Computed values

Calculations on Lu2Pt2Sn [P4/mbm] with PBE yield an energy of formation of -1.09 eV/atom. Calculations on Zn2B2O5 [C2] (no spin) with r2SCAN yield a density of 3.22 g/cm³ and a cohesive energy of 5.36 eV/atom. Calculations on triclinic Ni$_{3}$Mg$_{5}$Li$_{2}$O$_{10}$ [P1, No. 1] with r2SCAN yield a largest atomic moment of 1.54 μB and a magnetisation of 0.00 T. Experimentally, TaN (hexagonal, P-62m) has a cohesive energy of 7.8 eV per atom (atomization enthalpy at 298 K, thermochemical cycle). Experimentally, TaN (phase not stated) has a density of 14.1 g/cm³ (X-ray density). Calculations on theta-TaN [P-6m2] with r2SCAN yield a density of 15.03 g/cm³, an energy above competing phases of 22 meV/atom, a cohesive energy of 7.71 eV/atom and a states at Fermi level of 0.027 per eV per atom. In the lab, Cu2GeO4 (I41/amd) shows an ordered moment of 0.89 μB (for Cu, 2 K, neutron powder diffraction). With r2SCAN+rVV10, we obtain for spinel Cu2GeO4 [I41/amd] a largest atomic moment of 0.67 μB, a magnetisation of 0.00 T and a lead of parallel spins over the best other order of -21 meV per magnetic atom. With r2SCAN+U, we obtain for monoclinic Sn$_{5}$Mn$_{3}$Li$_{6}$O$_{16}$ [Pc, No. 7] an energy of formation of -2.03 eV/atom. With r2SCAN, we obtain for rhombohedral ScCu$_{3}$S$_{3}$ [R$\bar{3}$, No. 148] a shear modulus of 43 GPa and a Young's modulus of 111 GPa. Calculations on BaHS(OH) [Pnma] with r2SCAN+rVV10 yield a density of 3.79 g/cm³, an energy above competing phases of 59 meV/atom and a cohesive energy of 4.14 eV/atom. Calculations on tetragonal SnSrBaO$_{4}$ [P4/nmm, No. 129] with HSE06 yield a net moment of 0.00 μB/atom. Calculations on orthorhombic Mn$_{2}$LiKO$_{4}$ [Pmn2$_{1}$, No. 31] with r2SCAN+U+rVV10 yield a lead of parallel spins over the best other order of -64 meV per magnetic atom. With HSE06, we obtain for rhombohedral Er$_{4}$Sr$_{3}$O$_{9}$ [R3, No. 146] (remark: 4f levels left out) a calculated least direct gap of 5.19 eV. Calculations on rhombohedral CuAgCl$_{2}$ [R3m, No. 160] with r2SCAN+rVV10 yield a calculated band gap of 0.74 eV. With PBE, we obtain for K2TiOS2 [Cmc21] (no spin) a volume of 28.2 Å³/atom. When Co2O3 (phase not stated) is measured, the density is 5.2 g/cm³. Calculations on corundum-type cobalt sesquioxide with PBE+U yield a density of 6.30 g/cm³. With r2SCAN+rVV10, we obtain for monoclinic La$_{2}$ICl$_{2}$ [C2/m, No. 12] a calculated band gap of 0.36 eV. Calculations on orthorhombic GeNF [Pca2$_{1}$, No. 29] with r2SCAN+rVV10 yield a net moment of 0.00 μB/atom. With r2SCAN, we obtain for BaPd4Se6 [C2/m] a bulk modulus of 34 GPa. With HSE06, we obtain for orthorhombic indium monofluoride (InF) [Fddd, No. 70] a calculated least direct gap of 1.49 eV. With r2SCAN, we obtain for orthorhombic Be$_{2}$NiRe$_{2}$Si [Cmcm, No. 63] (spin-unpolarized) a density of 12.31 g/cm³, a cohesive energy of 5.76 eV/atom and a states at Fermi level of 0.286 per eV per atom. With PBE, we obtain for tetragonal PdMnBaAs$_{2}$ [P4/mmm, No. 123] a net moment of 0.00 μB/atom. Calculations on tetragonal potassium hypochromate (K$_{3}$CrO$_{4}$) [I$\bar{4}$2m, No. 121] with r2SCAN+U yield a calculated band gap of 0.72 eV. Calculations on orthorhombic Lu$_{2}$CsF$_{7}$ [Cmmm, No. 65] with r2SCAN yield a net moment of 0.00 μB/atom. Calculations on triclinic NiSe$_{6}$Br$_{2}$ [P$\bar{1}$, No. 2] with r2SCAN yield an electronic permittivity by r2SCAN of 8.00. Calculations on rhombohedral AsP$_{3}$ [R3, No. 146] with r2SCAN yield a density of 3.36 g/cm³ and a cohesive energy of 3.19 eV/atom. With r2SCAN, we obtain for orthorhombic TaCu$_{2}$RbSe$_{4}$ [Ama2, No. 40] a density of 5.45 g/cm³ and an energy above competing phases of -13 meV/atom. With r2SCAN, we obtain for HgGa$_2$GeP$_4$ [I-42m] a density of 5.24 g/cm³ and a cohesive energy of 3.20 eV/atom. With r2SCAN, we obtain for monoclinic Sc$_{3}$BC$_{4}$ [C2/m, No. 12] (spin-unpolarized) a volume of 10.5 Å³/atom. With HSE06, we obtain for orthorhombic TcFeLiO$_{4}$ [Imma, No. 74] a volume of 10.5 Å³/atom. With PBEsol, we obtain for tetragonal ZnCuScY [P4/nmm, No. 129] a net moment of 0.00 μB/atom. Experimentally, Fe2Sr2O5 (Ima2) has a volume of 13.57 Å³/atom (diffraction). With r2SCAN+U, we obtain for tetragonal Fe$_{2}$Sr$_{2}$O$_{5}$ [I4/mmm, No. 139] a volume of 19.4 Å³/atom. With PBE force theorem, Monte Carlo, we obtain for rhombohedral TcMnO$_{3}$ [R3c, No. 161] (transition: Néel) a Néel temperature by the force theorem of 576 K. With r2SCAN, we obtain for NbCoGeH [P4/nmm] a density of 8.47 g/cm³, an energy above competing phases of 164 meV/atom, a cohesive energy of 4.56 eV/atom and a states at Fermi level of 0.41 per eV per atom.